Calculated properties

formula & space group & system & method & remark & result & measured \\
\hline
bunsenite (nickel monoxide) & - & - & DFT (LDA) & not the ground state; doubtful & volume per atom 8.3 Å³ per atom & volume = 9.11 Å³/atom (diffraction) \\
Pb$_{2}$SiGe$_{2}$C & P3m1, trigonal & - & hybrid DFT (HSE06) & - & E$_{form}$ 0.69 eV/atom & - \\
Ta$_{3}$Nb$_{2}$ & R$\bar{3}$m, rhombohedral & - & DFT (PBEsol) & without LO-TO splitting & top zone-centre optical mode 187 cm^-1 & - \\
Mo$_{3}$Ni$_{2}$ & C2/m, monoclinic & - & DFT (PBEsol) & - & volume per atom 13.3 Å³ per atom & - \\
CdHgZn$_{2}$Te$_{4}$ & I$\bar{4}$, tetragonal & - & hybrid DFT (HSE06) & - & volume per atom 32.0 Å³ per atom & - \\
Ti$_{3}$Nb$_{3}$Al$_{2}$C$_{4}$ & P3m1, trigonal & - & AM05 & - & near-Fermi-level density of states (DOS, window half-width ≈ 0.4 eV) 0.331 states/eV per atom & - \\
MgB$_{2}$GeN$_{4}$ & I$\bar{4}$2m, tetragonal & - & RPA@r2SCAN & - & E$_{form}$ -0.55 eV/atom & - \\
TiNb$_{2}$Si$_{2}$ & P4/mbm, tetragonal & - & DFT (PBEsol) & - & E$_{form}$ -0.83 eV/atom & - \\
Al$_{2}$Se$_{5}$ & I4/m, tetragonal & under uniaxial strain of -2% in the [100] direction & DFT (PBEsol) & - & static dielectric constant ε$_{0}$ 20.0 & - \\
Mg$_{2}$Sc$_{2}$Ag$_{3}$ & R$\bar{3}$m, rhombohedral & - & DFT (LDA) & - & computed bandgap 0.00 eV & - \\
HfVI6 & C2/m & -0.75% biaxial strain in the (0001) plane & rVV10 & - & computed bandgap 0.73 eV & - \\
Ag$_{2}$NiSi & P6$_{3}$/mmc, hexagonal & - & HISS & - & near-Fermi-level density of states (DOS, window half-width ≈ 0.2 eV) 0.280 states/eV per atom & - \\
InAl$_{3}$S$_{4}$ & P6$_{3}$mc, hexagonal & - & r2SCAN+D3(BJ) & - & reciprocal of the direction-averaged inverse hole effective mass 0.699 mₑ & - \\
Cu2Sb-type manganese aluminum germanide & - & uniaxially strained by +2% along [001], zero transverse strain & DFT (r2SCAN) & - & lowest zone-center optical phonon frequency (negative if imaginary) 119.8 cm^-1 & - \\
LuScS2F2 & Imma & - & DFT (r2SCAN) & - & effective mass of electrons 0.47 mₑ & - \\
PbCdSn$_{2}$Se$_{4}$ & P2/m, monoclinic & +1.6% (001) biaxial strain, out-of-plane dimension fixed & DFT (PBEsol) & without LO-TO splitting & top zone-centre optical mode 146 cm^-1 & - \\
BaSrPtGe & R3m, rhombohedral & - & hybrid DFT (HSE06) & - & E$_{form}$ -0.76 eV/atom & - \\
La2PdCuAl4 & Amm2 & - & DFT (PBEsol) & - & lowest zone-center optical phonon frequency (negative if imaginary) 84.91 cm^-1; total EPC strength λ 0.316; electronic mean free path ℓ at 300 K 6.226 nm & - \\
InGaAl₄N₃P₃ & Cm, No. 8 & uniaxial [100] strain of +3%, laterally clamped & DFT (PBEsol) & - & lowest zone-center optical phonon frequency (negative if imaginary) 91.06 cm^-1 & - \\
zinc-blende BP & F-43m & -2.4% uniaxial strain along [001] & r2SCAN+rVV10 & - & volume per atom 11.4 Å³ per atom & unstrained BP (F-43m): volume = 11.68 Å³/atom (diffraction) \\
MnRh$_{2}$Al$_{3}$ & P4/mmm, tetragonal & - & DFT (PBEsol) & - & c$_{13}$ 132.6 GPa; c$_{33}$ 241.9 GPa; c$_{44}$ 128.3 GPa; max. atomic spin moment m$_{s}$ 1.733 μ_B; Poisson's ratio (Voigt–Reuss–Hill average) 0.268; aggregate compressional wave velocity V$_{P}$ 6.612 km s⁻¹ & - \\
VRuO4 & Cmmm & on the lattice of TaRuO4 & revTPSS & - & computed bandgap 0.00 eV & - \\
VTaCSe$_{2}$ & P3m1, trigonal & +1.5% (11$\bar{2}$0) biaxial strain, out-of-plane dimension fixed & PBEsol+DMFT & - & computed bandgap 0.00 eV & - \\
IrPtCu & P4/nmm, tetragonal & - & optB88-vdW & - & volume per atom 14.1 Å³ per atom & - \\